DFT results

Crystal; Space group; Case; Method; Remark; Result; experimental value
magnesium chromite; Cmcm; -; r2SCANh; in its own antiferromagnetic order; magnetic moment 0.00 μB/atom; -
RuIn3; P4_2/mnm; -; BEEF-vdW; -; calculated band gap 0.24 eV; -
spinel cobalt(II) chromite; -; -; r2SCAN, with HSE06's ε∞; -; static dielectric constant 10.4; -
CsLu7Se11; Cmce; -; HSEsol; -; volume 28.0 Å³/atom; volume 28.19 Å³/atom (293 K, diffraction)
KAg2SbS3; P-1; -; SCAN; -; calculated band gap 1.86 eV; -
matlockite-type bismuth(III) oxychloride; -; -; DFT (PBEsol); the highest polar mode's; TO phonon at Γ 471 cm⁻¹; -
B2 thallium monobromide; -; on the r2SCAN+rVV10 structure; PBEsol-1/2; -; calculated band gap 3.46 eV; band gap 2.66 eV (indirect)
K2CuNbS4; Fddd; -; BEEF-vdW; -; "lattice constant a 5.609 Å; lattice constant b 13.439 Å; lattice constant c 23.580 Å"; a = 5.585, b = 13.132, c = 23.126 Å (diffraction, on the paper's own axes)
vacancy-ordered double perovskite dicesium tin hexaiodide; -; -; DFT (r2SCAN); -; formation energy -1.08 eV/atom; -
zircon-type lutetium vanadate; -; -; DFT (PBEsol); -; highest phonon at Γ with LO-TO splitting 955 cm⁻¹; -
chalcopyrite copper thiogallate; -; -; r2SCAN+rVV10; the highest of several in any direction; LO phonon at Γ 395 cm⁻¹; -
C15 ScIr2; -; -; hybrid DFT (HSE06); -; formation energy -0.81 eV/atom; formation enthalpy -198.9 kJ/mol (powder, direct synthesis calorimetry)
Ga2SnGeS6; Fdd2; on the r2SCAN+rVV10 structure; TASK; -; calculated least direct gap 1.99 eV; -
Pb7Bi4Se13; C2/m; -; revPBE; -; formation energy -0.45 eV/atom; -
chalcopyrite cadmium silicon diarsenide; -; on the r2SCAN structure; r2SCANh; -; calculated least direct gap 1.56 eV; band gap 1.55 eV
1T-zirconium(IV) selenide; P-3m1; -; rVV10; -; volume 26.1 Å³/atom; -
chromic bromide; R-3; -; HSEsol; -; calculated band gap 3.10 eV; optical gap 1.68 eV (4.2 K, optical absorption)
omega-tungsten diboride; -; -; SCAN; -; "elastic constant C33 692 GPa; elastic constant C44 229 GPa; elastic constant C66 234 GPa"; -
aurous iodide; P4_2/ncm; -; DFT (r2SCAN); -; "lattice constant a 4.336 Å; lattice constant c 14.595 Å"; a = 4.35 Å (AuI type, tetragonal)
diamond (carbon); -; -; HSEsol; -; electronic permittivity 5.57; electronic permittivity 5.7
AlB2-type MgB2; P6/mmm; -; BLYP; -; formation energy -0.19 eV/atom; formation enthalpy -13.3 kcal/mol (298 K)
Eu; Im-3m; -; RPBE; in its own antiferromagnetic order; magnetic moment 0.00 μB/atom; -
rock-salt titanium(III) nitride; -; -; revTPSS; -; lattice constant a 4.231 Å; a = 4.234 Å (rock salt (B1), powder, X-ray diffraction)
defect chalcopyrite CdIn2Te4; I-4; -; HSEsol; -; calculated least direct gap 1.65 eV; smallest direct gap 1.25 eV (293 K, unpolarized, optical absorption)
aluminium molybdate; P2_1/c; -; r2SCAN+D4; -; volume 14.8 Å³/atom; -
Fe2MnGa; Fm-3m; -; r2SCAN+D4; -; formation energy -0.07 eV/atom; -
C15 ZrCr2; Fd-3m; -; LAK; -; spin moment of Cr 3.09 μB; -
Na2In2GeS6; Cc; -; vdW-DF-cx; -; calculated least direct gap 2.26 eV; band gap 3.17 eV (powder, 298 K, UV-vis diffuse reflectance)
weissbergite (thallium antimony disulfide); -; on the r2SCAN+rVV10 structure; r2SCANh; -; calculated least direct gap 2.00 eV; smallest direct gap 1.69 eV (300 K, reflectivity)
rock-salt BaS; Fm-3m; -; BEEF-vdW; -; bulk modulus 40 GPa; bulk modulus 55.1 GPa (diamond-anvil powder XRD)
lithium indium disulfide; Pna2_1; -; RPBE; -; calculated least direct gap 2.25 eV; band gap 3.59 eV (298 K)
T′-Nd2CuO4; I4/mmm; -; revPBE; -; "lattice constant a 4.005 Å; lattice constant c 12.469 Å"; a = 3.938, c = 12.14 Å (20 K, diffraction)